Calculated properties

formula & space group & system & method & remark & result & measured \\
\hline
Bi$_{6}$MgO$_{12}$ & R$\bar{3}$ & - & r2SCAN, intrinsic part, bands filled at 300 K & without its moments & r²SCAN intrinsic SHC for a spin current polarized along its flow direction 117 ħ/e S/cm; r2SCAN SHC 91 ħ/e S/cm & - \\
magnesium boron nitride (Mg$_{3}$BN$_{3}$) & P6$_{3}$cm & - & HSE06 hybrid DFT & - & formation energy -0.90 eV atom⁻¹ & - \\
Cu$_{2}$ScTe$_{3}$ & C2/m & - & r2SCAN meta-GGA & - & average volume per atom 25.2 Å³ per atom & - \\
Ba$_{2}$SrUO$_{6}$ & P2$_{1}$/c & carriers: electrons & HSE06 hybrid DFT & or more & minimum eigenvalue of the electron effective mass tensor at the HSE06 level 50 m_0; maximum eigenvalue of the electron effective mass tensor at the HSE06 level 50 m_0 & - \\
copper zinc silicon sulfide (Cu$_{2}$ZnSiS$_{4}$) & Pmn2$_{1}$ & - & an independent-particle absorption spectrum (r2SCAN+rVV10, shifted to HSE06's gap) & - & calculated absorption onset relative to the band gap 0.28 eV; birefringence value (Δn) at λ = 589 nm 0.092; n(589 nm) 2.64 & - \\
Hg$_{2}$BeTe$_{3}$ & Cc & - & AMSET without the carriers' screening of phonons (r2SCAN's bands fitted to HSE06's, with spin-orbit coupling) & - & thermoelectric power from AMSET for 10¹⁹ electrons/cm³ at 900 K -179 μV/K; intrinsic electron–polar-phonon scattering rate at 900 K 88.1 per ps; relative contribution of polar optical phonons to electron scattering in the pure crystal at 900 K 95 % & - \\
Cs$_{2}$NaMoBr$_{6}$ & Fm$\bar{3}$m & - & r2SCAN+U+rVV10 & - & highest magnetic moment on any atom 2.31 μB; magnetic polarization J 0.00 T; energy advantage of parallel spin alignment over the best alternative arrangement -3 meV per magnetic atom & - \\
SrMo5O8 & P21/c & - & HSE06 hybrid DFT & without LO-TO splitting & highest optical phonon frequency at Γ 768 cm^-1 & - \\
Sr$_{2}$Ca$_{3}$Bi$_{4}$ & P2$_{1}$/c & - & Meep, on r2SCAN with the gap of HSE06 & - & wire-grid polarisation extinction ratio for 193 nm light 12.4 dB; WGP transmission T (λ = 193 nm) 26 % & - \\
copper metavanadate (CuV$_{2}$O$_{6}$) & P$\bar{1}$ & - & r2SCAN+U & - & formation energy -2.00 eV atom⁻¹ & - \\
ordered MgTe$_{0.5}$Se$_{0.5}$ & R3m & temperature: 300 & HSE06 hybrid DFT & - & largest principal value of the lattice thermal conductivity tensor at 300 K (HSE06, phonon BTE) 13.51 W/(m K); direction-averaged LTC in the isotopically pure limit at 300 K (phonon BTE at the HSE06 level) 13.32 W/(m K); 4-phonon scattering normalised by total scattering for heat-transporting modes at 300 K (phonon Boltzmann equation, HSE06 hybrid DFT) 14.5 %; HSE06 BTE mean free path Λ$_{50}$ at 50% thermal conductivity accumulation at 300 K 100.1 nm; BTE-calculated a-axis lattice thermal conductivity κ$_{L}$ at T = 300 K at the HSE06 level 13.51 W/(m K); lattice thermal conductivity along the b axis at 300 K from the Boltzmann transport equation with HSE06 13.51 W/(m K) & - \\
CuNbO$_{3}$ & C2/m & - & r2SCANh & - & net spin moment 0.00 μ_B/atom & - \\
Pb2P2S6 & P21/c & - & AMSET without the carriers' screening of phonons (r2SCAN's bands fitted to HSE06's, with spin-orbit coupling) & - & POP share of the total hole scattering rate at 600 K (pure crystal) 99 %; AMSET peak σS² along the most favorable axis divided by σS² along the least favorable axis at equal p-type doping and 600 K 1.9; AMSET best-axis power factor S²σ at optimal hole doping at 600 K 4.0 μW/(cm K²); p-type conductivity at p = 10¹⁹ cm⁻³ and 600 K (AMSET) 2 S/cm; μ$_{h}$ (p = 10¹⁹ cm⁻³, 600 K, AMSET) 1 cm²/(V s) & - \\
ZnBeO$_{2}$ & Pna2$_{1}$ & temperature: 300 & r2SCAN meta-GGA & - & largest eigenvalue of κ$_{lat}$ (r2SCAN, phonon BTE, T = 300 K) 24.08 W/(m K); Tr(κ$_{L}$)/3 of the isotopically pure material at 300 K (BTE, r2SCAN functional) 24.08 W/(m K); relative weight of four-phonon processes in the scattering of heat-conducting phonons at 300 K (r2SCAN Boltzmann transport) 4.0 %; thermal-conductivity-weighted median phonon mean free path at 300 K from r2SCAN BTE calculations 198.8 nm; κ$_{L}$ along a at 300 K (BTE, r2SCAN) 20.82 W/(m K); b-axis lattice thermal conductivity at 300 K from the Boltzmann transport equation with r2SCAN 23.87 W/(m K) & - \\
ScInS$_{3}$ & I4$_{1}$/amd & temperature: 300 & Boltzmann equation in PET-MAD, on a structure that the potential relaxed and DFT didn't & - & average lattice thermal conductivity at 300 K from the Boltzmann transport equation with a machine-learned potential 3.71 W/(m K); lattice thermal conductivity (LTC) along the highest-LTC direction, MLFF-based BTE, 300 K 3.82 W/(m K); smallest principal value of the MLIP-based BTE lattice thermal conductivity tensor at 300 K 3.50 W/(m K); lattice thermal conductivity anisotropy ratio κ$_{max}$/κ$_{min}$ at 300 K (BTE, machine-learned potential) 1.09; directionally averaged lattice thermal conductivity κ$_{L}$ of the isotopically pure crystal at 300 K from the phonon BTE with an ML potential 3.72 W/(m K); average phonon linewidth as a percentage of frequency at 300 K from a BTE calculation with a machine learning potential (MLP) 1.87 % & - \\
Fe3B2 & P4/mbm & - & r2SCAN+DMFT at 600 K with a fixed double counting & - & relative change in resistivity for a tenfold reduction in the assumed scattering rate 11 %; S²σ (paramagnetic, DMFT, T = 600 K) 0.0 μW/(cm K²); electronic thermal conductivity κ$_{e}$ in the paramagnetic state at 600 K from DMFT 14.1 W/(m K) & - \\
Bi4O4Se3 & Amm2 & - & r2SCAN+rVV10 & - & average volume per atom 19.5 Å³ per atom & - \\
MnIrCl$_{6}$ & C2 & - & r2SCAN meta-GGA & - & 1/α at 30.4 nm (TDDFT) 75.4 nm; 1/α at 58.4 nm (TDDFT) 9.3 nm; TDDFT reflectance at 30.4 nm 0.40 %; TDDFT reflectance at 58.4 nm 11.7 % & - \\
antiperovskite Mg$_{3}$SbN & - & (100) surface & r2SCAN meta-GGA & may be polar & surface energy 1.17 J/m² & - \\
HfTi2C3 & Immm & (103) surface & r2SCAN meta-GGA & - & surface energy 1.77 J/m² & - \\
Zn$_{2}$AsI & I$\bar{4}$2d & temperature: 300 & DFT (PBEsol) & - & lattice thermal conductivity along the most conductive direction at 300 K from the Boltzmann transport equation with PBEsol 1.51 W/(m K); κ$_{l}$,avg (300 K, isotopically pure, BTE, PBEsol) 1.42 W/(m K); τ$_{4ph}$⁻¹/τ$_{tot}$⁻¹ of heat-carrying modes (300 K, BTE, PBEsol) 20.8 %; phonon mean free path at 50% cumulative lattice thermal conductivity at 300 K (BTE, PBEsol) 22.4 nm; κ$_{L}$ along a at 300 K (PBEsol, phonon BTE) 1.37 W/(m K); PBEsol phonon thermal conductivity in the b direction at 300 K from Boltzmann transport theory 1.37 W/(m K) & - \\
bismuth tantalate (BiTaO$_{4}$) & P$\bar{1}$ & - & r2SCAN meta-GGA & - & largest eigenvalue of κ$_{lat}$ (r2SCAN, phonon BTE, T = 300 K) 2.40 W/(m K) & - \\
K$_{3}$AlTe$_{3}$ & P2$_{1}$/c & - & HSE06 hybrid DFT & - & formation energy -1.08 eV atom⁻¹ & - \\
L10 CrPt & P4/mmm & - & r2SCAN meta-GGA & - & calculated band gap E$_{g}$ 0.00 eV & - \\
Bi$_{3}$InTe$_{6}$ & R3m & start: HSE06 & G0W0 from HSE06 & - & minimum direct G0W0 band gap (HSE06 starting point) 1.03 eV; smallest vertical gap relative to the band gap E$_{g}$, both from HSE06-based G₀W₀ 0.45 eV & - \\
Nb$_{3}$NiSi$_{3}$ & C2/m & (001) surface, no spin & r2SCAN meta-GGA & - & surface energy 2.00 J/m² & - \\
Rh$_{8}$Zn$_{5}$B$_{4}$ & Cmmm & (120) surface & r2SCAN meta-GGA & - & surface energy 1.84 J/m² & - \\
CaPb$_{2}$RuO$_{6}$ & R$\bar{3}$ & - & r2SCAN meta-GGA & - & G-modulus 43 GPa; Young's modulus E 114 GPa & - \\
Ti9SnO20 & C2/m & - & HSE06 hybrid DFT & - & net spin moment 0.00 μ_B/atom & - \\
ZrNb$_{5}$C$_{4}$ & C2/m & - & linear response in r2SCAN & - & dimensionless e-ph coupling constant 0.45 & - \\
PtSeS & P3m1 & - & r2SCAN+rVV10 & - & average volume per atom 19.8 Å³ per atom & - \\
praseodymium oxyselenide (Pr$_{2}$O$_{2}$Se) & P$\bar{3}$m1 & - & r2SCAN+rVV10 & - & average volume per atom 19.9 Å³ per atom & volume 19.66 Å³/atom (diffraction) \\